LaZr2Ir2 (I4/mmm) by MS2 -> volume 22 Å³ per atom
MoAlSi (Fdd2) by HSE -> volume 14 Å³ per atom
In2GaAl2N5 (R3m) by GGA-PBEsol -> volume 13 Å³ per atom
MgZnS2 (I4_1/amd) by MACE-MPA-0 (machine-learned potential) -> volume 17 Å³ per atom
Mg2HgSTe2 (Imm2) by mBEEF -> volume 30 Å³ per atom
MnCo (Pmma), (001) biaxial strain, ε = -0.5% by MEAM (force field) -> volume 11 Å³ per atom
LaAgGaIn (F-43m) by GGA-PBEsol -> volume 22 Å³ per atom
W3MoSO7 (Pm) by rVV10 -> volume 13 Å³ per atom
In3NP2 (C222) by r²SCAN -> volume 22 Å³ per atom
SnS (Pnma), +1.2% axial strain in the [001] direction by optB86b-vdW -> volume 24 Å³ per atom; vs lab value: unstrained SnS (Pnma): volume 24.54 Å³/atom (diffraction)
Rb2KPdCl4F2 (C2/m) by PET-MAD-S 1.6 (machine-learned potential) -> volume 26 Å³ per atom
ZnV2O6 (C2) by PET-MAD-S 1.6 (machine-learned potential) (remark: doubtful) -> volume 13 Å³ per atom
NiAu3In8 (Pm-3m) by GGA-PBEsol -> volume 22 Å³ per atom
InGa3N3As (P3m1) by DFT-LDA -> volume 15 Å³ per atom
MgZn5Te2Se4 (Cm) by DFT-LDA -> volume 24 Å³ per atom
Si5C (P3m1) by WC -> volume 17 Å³ per atom
HfZrO4 (Pmn2_1) by r2SCAN-L -> volume 10 Å³ per atom
CeMnSi (P4/nmm) by PET-OMat-S (machine-learned potential) -> volume 19 Å³ per atom
Hf2Ta2Al3 (P6/mmm) by GGA-PBEsol -> volume 17 Å³ per atom
GaAl2PAs2 (I-4m2) by DFT-LDA -> volume 22 Å³ per atom
HgCdSTe (R3m) by DFT-LDA -> volume 29 Å³ per atom
α-BeO, +2.4% axial strain in the [1-100] direction by r²SCAN -> volume 7 Å³ per atom; vs lab value: unstrained BeO (P63mc): volume 6.90 Å³/atom (diffraction)
Cs3RbNi2O4 (Amm2) by r2SCAN50 -> volume 25 Å³ per atom
MgZnO2 (P-4m2), (001) biaxial strain, ε = -3% by rigid-ion Morse (force field) -> volume 12 Å³ per atom
Na2AgCl3 (Immm) by HSE -> volume 22 Å³ per atom
BaCN2 (R-3m) by PET-OMat-S (machine-learned potential) -> volume 21 Å³ per atom
zinc-blende SiC by GAM -> volume 10 Å³ per atom; vs lab value: volume 10.35 Å³/atom (diffraction)
NaGeP (R3m) by GGA-PBEsol -> volume 21 Å³ per atom
KNaMg2Si4O10F2 (C2/m) by PET-MAD-S 1.6 (machine-learned potential) -> volume 12 Å³ per atom; vs lab value: volume 12.02 Å³/atom (diffraction)
La2W4SiGe3C2 (I4mm), -0.8% axial strain in the [110] direction by r²SCAN -> volume 17 Å³ per atom
B2 KH, (001) biaxial strain, ε = -1.2% by DFT-LDA -> volume 17 Å³ per atom; vs lab value: unstrained KH (Fm-3m): volume 23.15 Å³/atom (diffraction)
Co4Ga3Ge (P4/mmm), +0.5% axial strain in the [110] direction by HSE (remark: doubtful) -> volume 12 Å³ per atom